Calculated properties

monoclinic ScAuCl4 (C2/m, #12) was studied in PBE, where its harmonic average of the effective mass of holes over crystal directions equals 1.709 mₑ.

trigonal ZnMgSe2 (P3m1, #156) (uniaxial strain ε = +1% along [1-100]) was studied in r²SCAN (remark: without LO-TO splitting), where its highest Γ-point phonon frequency equals 294 cm⁻¹.

tetragonal MnPt (P4/mmm, #123) was studied in PBE (remark: doubtful: the run may have ended in a false, metastable or unconverged electronic or spin state), where its density of states N(E) averaged over approximately E_F ± 0.4 eV equals 0.525 states/eV per atom and its highest spin magnetic moment among all atomic sites equals 3.453 μ_B. As measured, it has an ordered moment of 4.3 μB (powder, for Mn, 295 K, neutron diffraction).

Within PBEsol, δ′-NbN (P63/mmc) (-0.8% biaxial strain in the (0001) plane) is found to have a lowest optical-branch frequency at the BZ center (negative for an imaginary mode) of 183.3 cm⁻¹.

orthorhombic Ga4Pt (Ccce, #68) was studied in optB88-vdW, where its density of states N(E) averaged over approximately E_F ± 0.2 eV equals 0.356 states/eV per atom.

delta-Al3Ni2 (P-3m1) was studied in PBEsol, where its ρλ along the c-axis equals 18.31 10⁻¹⁶ Ω m².

Within PBE+D3(BJ), monoclinic W3NbSe4Te4 (Pm, #6) (strained +4.5% in shear between [010] and [100]) (remark: doubtful) is found to have a density of states N(E) averaged over approximately E_F ± 0.4 eV of 0.319 states/eV per atom.

Within PBEsol, orthorhombic Ti3HfN2 (Amm2, #38) is found to have a mean atomic volume of 12.8 A^3/atom.

Within LDA, orthorhombic WGe2SiO8 (Cmm2, #35) is found to have a density of states N(E) averaged over approximately E_F ± 0.4 eV of 0.242 states/eV per atom, a Voigt–Reuss–Hill shear modulus of 139.9 GPa and a VRH Young's modulus of 345.3 GPa.

tetragonal PbSnO2 (P4mm, #99) was studied in LDA, where its calculated electronic band gap equals 0.60 eV.

orthorhombic SnTi2Ba3O9 (Amm2, #38) was studied in PBE, where its conduction-band effective mass equals 2.55 mₑ.

Within r²SCAN, cadmium telluride (CdTe) is found to have a mean atomic volume of 35.2 A^3/atom. In the lab, it shows a volume of 34.01 Å³/atom (diffraction).

monoclinic Al2GaN3 (Cm, #8) (+1.5% (010) biaxial strain) was studied in GLLB-SC, where its harmonic average of the effective mass of holes over crystal directions equals 0.702 mₑ.

cubic SnRe3C (Pm-3m, #221) was studied in PBE, where its density of states N(E) averaged over approximately E_F ± 0.2 eV equals 1.016 states/eV per atom.

An atomically thin sheet of gallium(II) sulfide (GaS) was studied in PBEsol, where its ionization energy equals 6.31 eV.

trigonal Sr2PH (P3m1, #156) was studied in LDA, where its calculated lowest direct bandgap equals 1.481 eV.